trigonal As2Br2Mg (P-3m1, #164); r2SCAN+rVV10; volume 26.3 Å³/atom
tetragonal Ag3AsS4 (I-42m, #121); hybrid DFT (HSE06); calculated band gap 1.60 eV
tetragonal O2Pr2Te (I4/mmm, #139); DFT (PBE); density 6.61 g/cm³; energy above competing phases -152 meV/atom
tetragonal Mn3O4 (I4_1/a, #88); r2SCAN+U; volume 11.2 Å³/atom [experimental value: Mn3O4 (I41/amd): volume = 11.25 Å³/atom (295 K, diffraction)]
cubic F6SrTi (Fm-3m, #225); r2SCAN0; calculated least direct gap 8.52 eV; density 2.67 g/cm³; energy above competing phases -73 meV/atom
Na2NiIO6 (C2); r2SCAN+U; density 4.44 g/cm³; energy above competing phases 46 meV/atom
LiFeF4 (R-3); DFT (r2SCAN); largest atomic moment 3.99 μB; magnetisation 0.00 T; lead of parallel spins over the best other order -119 meV per magnetic atom
cubic Li2Pt (Fm-3m, #225); DFT (PBE); density 6.61 g/cm³; cohesive energy 3.15 eV/atom
Sc2Se2S (Pmmm); hybrid DFT (HSE06); calculated least direct gap 1.72 eV; density 3.93 g/cm³; energy above competing phases 36 meV/atom
orthorhombic CoCsS2 (Immm, #71); DFT (r2SCAN); formation energy -0.86 eV/atom
hexagonal As4K4Ra2Sn (P6_3cm, #185); r2SCAN+rVV10; energy given off on taking up O2 6.93 eV per molecule; mass that the first step takes up as O2 6.2 %
cubic BiFePd6 (Fm-3m, #225); DFT (r2SCAN); largest atomic moment 3.61 μB; magnetisation 0.00 T; size of the spin polarisation at Fermi level 0.0 %; lead of parallel spins over the best other order -71 meV per magnetic atom